DFT results

| crystal | symmetry | system | functional | remark | computed energy band gap [eV] | expt. |
|---|---|---|---|---|---|---|
| orthorhombic SrPbO3 | - | - | r²SCAN0 | - | 2.31 | band gap = 1.76 eV (optical) |
| chalcopyrite CuAlS2 | I-42d | on the r2SCAN structure | HSE06 with spin-orbit coupling | - | 3.16 | band gap = 3.45 eV |
| Cs2Hg6S7 | P42nm | - | HSE06, corrected for spin-orbit coupling | - | 1.40 | band gap = 1.63 eV (single crystal, direct, undoped) |
| Cs2AgSbCl6 double perovskite | Fm-3m | - | HSE06, corrected for spin-orbit coupling | - | 2.25 | - |
| rock-salt RbBr | - | after r2SCAN+rVV10 structural relaxation | G0W0@r²SCAN, plus r²SCAN's shift by spin-orbit coupling | - | 7.25 | band gap = 7.2 eV |
| KAsSe2 | Cc | on the r2SCAN+rVV10 structure | CAM-B3LYP | - | 4.89 | - |
| B2 TlCl | - | - | PBE0 | - | 3.58 | band gap = 3.2 eV (single crystal, luminescence excitation spectra) |
| orthorhombic BaZn2As2 | - | - | r²SCANh | - | 0.95 | BaZn2As2 (tetragonal ThCr2Si2-type (beta), I4/mmm): band gap = 0.23 eV (ceramic, four-probe dc conductivity) |
| half-Heusler LiZnP | - | - | HSEsol | - | 1.78 | band gap = 2.12 eV (95 K) |
| CsTmCdTe3 | Cmcm, No. 63 | - | r²SCAN0 | 4f levels left out | 3.16 | band gap = 2.01 eV (orthorhombic) |
| PbCu2O2 | C2/c | - | r²SCAN+D4 | - | 0.81 | band gap = 1.7 eV (powder, optical measurement) |
| RbSn2Br5 | I4/mcm, No. 140 | - | HSE06+D3 | - | 2.97 | optical gap = 3.2 eV (powder, optical spectroscopy) |
| KH3Se2O6 | Pbcn | on the r2SCAN+rVV10 structure | r²SCAN0 | - | 7.13 | optical gap = 4.9 eV (single crystal, 298 K, approximate value, optical absorption edge) |
| Bi2O2Se | I4/mmm | on the r2SCAN structure | PBE0 | - | 1.70 | - |
| jeppeite (K2Ti6O13) | C2/m | on the r2SCAN structure | CAM-B3LYP | - | 7.62 | band gap = 3.5 eV (powder) |
| CsBi4Te6 | C2/m, No. 12 | - | r²SCAN | - | 0.61 | band gap = 0.1 eV (approximate value) |